Mn2Fe3Ni2 (C2/m) / GGA-PBEsol (remark: not the ground state; doubtful) / enthalpy of formation: 0.03 eV/atom
BeZn2CdSeTe3 (Cm) / SG4 / enthalpy of formation: -0.35 eV/atom
germanium monotelluride (P2_1) / MACE-MPA-0+D3(BJ) (machine-learned potential) / mean atomic volume: 30.2 A^3/atom; vs expt.: GeTe (Fm-3m): volume = 27.16 Å³/atom (diffraction)
Ta2Mo3S5Se5 (P1), Mo-site Sb (Sb_Mo) (next to 4 S and 2 Se), sublattice concentration 1/6 / vdW-DF2 (remark: doubtful: it includes the strain energy of another functional's geometry) / substitutional energy: 4.18 eV
Sr2IrZn (R3m), (11-20)-oriented surface, 15.1 Å thick / r2SCAN+SOC / vacuum work function: 2.85 eV
SrIn5 (F-43m), neutral Sr-on-In antisite (6-fold site), 24-atom cell / r²SCAN / average DOS within approximately ±0.4 eV of the Fermi level: 0.464 states/eV per atom
Pt2Pd4In (C2/m) / HSE / average DOS within approximately ±0.2 eV of the Fermi level: 0.519 states/eV per atom
MnCuGa (P6_3/mmc), (10-10)-oriented surface, 10.6 Å thick / HSE / net magnetic moment μ: 1.32 μB/atom
Ba3ScBi2O9 (P-3m1), Ge substituting for Bi, 1 in 4 / MS0 / average DOS within approximately ±0.4 eV of the Fermi level: 0.070 states/eV per atom
Tl3AsSe3 (R3m), neutral As-on-Se antisite, 28-atom cell / GGA-PBEsol / calculated gap between the highest occupied and lowest unoccupied levels: 0.000 eV
U2Pt2In (P4_2/mnm), (100)-oriented surface, 11.1 Å thick / r²SCAN (remark: doubtful: the cells may differ in a second way, such as a distortion that only some of them made, so their differences needn't come from the stated change) / vacuum work function: 3.23 eV
NaH3PNO3 (P63), Ag substituting for Na, 1 in 6 / r²SCAN / a-axis length: 5.763 Å / avg. dopant–NN distance (6 neighbors): 2.483 Å / relative variation of the volume per atom: 1.415 %